Simulation summary

| formula | symmetry | system | measured | method | remark | result |
|---|---|---|---|---|---|---|
| Fe2CrMn | Fm-3m, #225 | - | - | PBEsol | - | bulk modulus 248 GPa |
| platinum(II) sulfide | P4_2/mmc, #131 | -1.5% biaxial strain parallel to (001) | unstrained PtS (P42/mmc): volume 18.36 Å³/atom (diffraction) | WC | - | volume 18.1 Å³ per atom |
| As2Se3 | P-3m1 | - | As2Se3 (amorphous): shear modulus 7.1 GPa (ultrasonic sound velocity); As2Se3 (amorphous, glass): Young's modulus 18.3 GPa | LDA | - | shear modulus (Hill average) 21.24 GPa; Young's modulus (Hill average) 55.28 GPa; elastic constant C11 115.3 GPa; elastic constant C12 34.46 GPa; elastic constant C13 22.70 GPa |
| Cr2VNb2N5 | P1, #1 | ordered P1 structure | - | PBEsol | doubtful: the cells may be in different spin or electronic states, so their differences needn't come from the stated change | density of states within about 0.4 eV of the Fermi level 0.524 states/eV per atom; spin polarisation near the Fermi level 3.49 %; energy relative to the C2/m order -6.497 meV/atom |
| SbCr2AlO6 | R3, #146 | - | - | HSE06 | - | volume 10.5 Å³ per atom |
| Zr12In2BiAs | Fm-3, #202 | - | - | PBEsol | doubtful: the average over energy may be far from the value at the Fermi level itself, and can even change the other way | density of states within about 0.4 eV of the Fermi level 1.156 states/eV per atom |
| V4O9 | Pnma | +1% uniaxial strain along [010] | - | r2SCAN | - | spin polarisation near the Fermi level 93.58 %; largest spin moment on one atom 0.993 μB; energy relative to the unstrained cell 0.990 meV/atom; uniaxial stress, positive in tension 2.823 GPa |
| TaCo5Al4 | P4/mmm, #123 | - | - | PBEsol | - | energy of formation -0.55 eV per atom |
| Mg4ScAg5 | P4/mmm | - | - | PET-OMat-S (machine-learned potential) | - | lowest optical phonon at the zone centre (negative if imaginary) 47.39 cm⁻¹ |
| C16H14IN3S2 | P1, #1 | - | - | r2SCAN+D3(BJ) | - | volume 11.2 Å³ per atom |
| PdSBr | C2/m | +3% biaxial strain in the (001) plane | - | evGW@r2SCAN | - | calculated band gap 1.92 eV |
| Er3Y5Mn2Pt2 | I-4m2 | - | - | PBE | - | volume 25.6 Å³ per atom |
| ScPd2Al3 | P6/mmm, #191 | - | - | PET-OMat-S (machine-learned potential) | - | bulk modulus 117 GPa |
| Zn2AlNSe2 | Cmc21 | - | - | PBEsol+D3(BJ) | - | hole mass (harmonic mean over directions) 0.413 m_e |
| MnNiGe | P63/mmc | - | - | HISS | - | density of states within about 0.2 eV of the Fermi level 0.224 states/eV per atom; spin polarisation near the Fermi level 0.53 %; largest spin moment on one atom 4.104 μB |
| SnZr2Se3Te2S | Cm, #8 | - | - | HSE06+D3(BJ) | doubtful: it includes the strain energy of another functional's geometry | energy of formation -1.01 eV per atom |
| Ga2In2As3Sb | P3m1, #156 | - | - | HISS | doubtful | calculated band gap 0.33 eV |
| FePt2Ni | P4/mmm, #123 | +1.5% biaxial strain parallel to (001) | - | r2SCAN+SOC | - | net moment 1.28 μB per atom |
| ZrSn5N8 | R-3m, #166 | - | - | AK13 | doubtful | mean electronic relative permittivity 7.445; long-wavelength refractive index (mean over directions) 2.729 |
| PdZnC4N4 | P4_2/mcm, #132 | at p = 3 GPa | - | r2SCAN | - | calculated smallest direct gap 4.180 eV |
| Pt4Ni5 | I4/mmm, #139 | (001)-plane biaxial strain: +1.6%, cell clamped out of plane | - | BEEF-vdW | - | net moment 0.55 μB per atom |
| Hg3SSe2 | P3m1, #156 | in the Cd3SSe2 lattice | - | r2SCAN | - | mean distance to the nearest neighbour 2.610 Å; mean distance from the Hg site to its 4 nearest neighbours 2.623 Å |
| YScIn2N4 | I-4m2 | - | - | PET-MAD-S 1.6 (machine-learned potential) | - | volume 12.8 Å³ per atom |
| Pb3CdS2Se2 | R-3m, #166 | - | - | r2SCAN | - | energy of formation -0.66 eV per atom |
| Sc2NiAl3 | R-3m | - | - | HSE06 | - | bulk modulus 105 GPa |
| InAl3SbAs3 | P3m1, #156 | - | - | r2SCAN | - | mean electron mass 0.12 electron masses |
| Al2TaPO8 | Cmmm, #65 | at p = 6 GPa | - | HSE06 | - | lattice constant a 6.069 Å; lattice constant b 6.157 Å; lattice constant c 5.698 Å; density 6.144 g/cm³; mean distance to the nearest neighbour 1.781 Å; mean distance from the Al site to its 6 nearest neighbours 1.892 Å |
| YAgSe2 | R-3m, #166 | - | - | PBEsol | - | hole mass (harmonic mean over directions) 0.268 m_e; shear modulus (Hill average) 19.16 GPa; Young's modulus (Hill average) 52.61 GPa; elastic constant C11 119.9 GPa; elastic constant C12 53.03 GPa |
| Ga7N2P2As3 | R3m, #160 | +2.4% shear, axes [0001] and [1-100] | - | PET-MAD-S 1.6 (machine-learned potential) | - | energy relative to the unstrained cell 1.445 meV/atom; shear stress 1.075 GPa |
| ordered ZnSe0.2Te0.8 | I-4m2, #119 | - | - | Stillinger-Weber (force field) | - | lowest optical phonon at the zone centre (negative if imaginary) 46.87 cm⁻¹ |
| ordered Sn0.625Si0.375 | P-4m2, #115 | - | - | r2SCAN | - | volume 28.9 Å³ per atom |
| Fe3Co4Ge2 | P-3m1, #164 | - | - | SevenNet-l3i5 (machine-learned potential) | - | energy of formation -0.19 eV per atom |